Calculations on Hg$_{3}$AsSe$_{4}$I [P6$_{3}$mc] with HSE06 yield a calculated lowest direct bandgap of 2.09 eV, a calculated fundamental gap including spin–orbit effects of 1.91 eV and a calculated smallest same-k valence-to-conduction gap with SOC of 1.91 eV. As measured, it has an optical gap of 2.13 eV (taken as an indirect gap, at an unstated temperature, from a Tauc plot of absorption, on a single crystal). With r2SCAN+U, we obtain for UIn<sub>2</sub>Br<sub>2</sub>Cl<sub>4</sub> [No. 12] a calculated lowest direct bandgap of 1.82 eV and a calculated fundamental gap including spin–orbit effects of 1.73 eV. Calculations on AsTe [P-1] with HSE06 yield a calculated lowest direct bandgap of 0.54 eV, a calculated fundamental gap including spin–orbit effects of 0.29 eV and a calculated smallest same-k valence-to-conduction gap with SOC of 0.54 eV. With r2SCAN+rVV10, we obtain for C11H11N3O7 [P-1] a calculated lowest direct bandgap of 2.67 eV. Calculations on RbIn$_{2}$CrF$_{6}$ [Pnnm] with r2SCAN+U yield a calculated lowest direct bandgap of 2.87 eV. With HSE06, we obtain for HgCdTe$_{2}$ [I-42d] a calculated lowest direct bandgap of 0.75 eV, a calculated fundamental gap including spin–orbit effects of 0.45 eV and a calculated smallest same-k valence-to-conduction gap with SOC of 0.45 eV. With r2SCAN, we obtain for γ0-lithium magnesium orthosilicate a calculated lowest direct bandgap of 5.58 eV. With HSE06, we obtain for Tl$_{4}$InI$_{5}$ [I4/m] a calculated lowest direct bandgap of 2.21 eV, a calculated fundamental gap including spin–orbit effects of 1.93 eV and a calculated smallest same-k valence-to-conduction gap with SOC of 1.93 eV.